Calculated properties

DFT-r2SCAN gives Sc4CS3 in R-3m a V/N of 16.5 Å^3/atom.

DFT-r2SCAN gives La₃AlS₆ in Pnn2, #34 a V/N of 23.5 Å^3/atom.

r²SCAN+rVV10 predicts that Tl₂Sn₂Te₃ in C2/m, #12 has a V/N of 33.7 Å^3/atom.

DFT-r2SCAN gives Sr₃BiF₄ in P4/mmm, #123 a V/N of 21.0 Å^3/atom.

DFT-PBEsol gives Tb2CdTl3 in Cmmm a V/N of 25.1 Å^3/atom.

r²SCAN+rVV10 predicts that TlHf₂N₃ in R3̄m, #166 has a V/N of 14.7 Å^3/atom.

r²SCAN+rVV10 predicts that BaAl₂Ge₂ in I4/mmm, #139 has a V/N of 23.4 Å^3/atom. Experiment gives it a volume of 23.56 Å³/atom (diffraction).

r²SCAN+rVV10 predicts that MoO3·H2O in P21 (no spin) has a V/N of 10.7 Å^3/atom.

DFT-r2SCAN gives BaTiOF4 in C2 a V/N of 14.2 Å^3/atom. Experiment gives BaTiOF4 (Pbcm) a volume of 14.02 Å³/atom (diffraction).

DFT-PBEsol gives TlBa₂PbO₆ in Fm3̄m, #225 a V/N of 15.7 Å^3/atom.

r²SCAN+rVV10 predicts that germanium monosulfide in P2₁3, #198 has a V/N of 22.4 Å^3/atom. In experiments on GeS (Pnma), the volume is 20.48 Å³/atom (diffraction).

DFT-HSE06 gives Cs₂PbO₃ in Cmcm, #63 a V/N of 22.7 Å^3/atom.